DFT results

- cubic CuCo4GaO8 (F-43m, no. 216): r2SCAN meta-GGA volume 9.3 Å³ per atom
- orthorhombic Zr3NiB3 (Cmcm, no. 63): r2SCAN meta-GGA volume 12.9 Å³ per atom
- monoclinic NaInSi2O6 (C2/c, no. 15): r2SCAN meta-GGA volume 11.7 Å³ per atom [measured: volume 11.59 Å³/atom (diffraction)]
- monoclinic NbPtMoS7 (C2/m, no. 12), NSP calculation: r2SCAN+D4 volume 19.7 Å³ per atom
- orthorhombic CaPd2Si (Pnma, no. 62): r2SCAN meta-GGA volume 17.6 Å³ per atom
- rhombohedral InAsSe3 (R3m, no. 160): HSE06+D3 volume 22.8 Å³ per atom
- monoclinic Ca3MgTi8F40 (Cm, no. 8): PBE0 volume 15.3 Å³ per atom
- Mg15CdSn16O48 (R3): r2SCANh volume 11.3 Å³ per atom
- monoclinic Ag24Sb7PS32 (Cm, no. 8): r2SCANh volume 23.9 Å³ per atom
- trigonal Sr24Sb7(BO3)8As (P-3m1, no. 164): r2SCANh volume 20.9 Å³ per atom
- monoclinic RuAl15Bi8As8 (C2, no. 5): r2SCAN+rVV10 volume 26.7 Å³ per atom
- monoclinic Sr7PbTi12O32 (Cm, no. 8): HSE06 hybrid DFT volume 13.3 Å³ per atom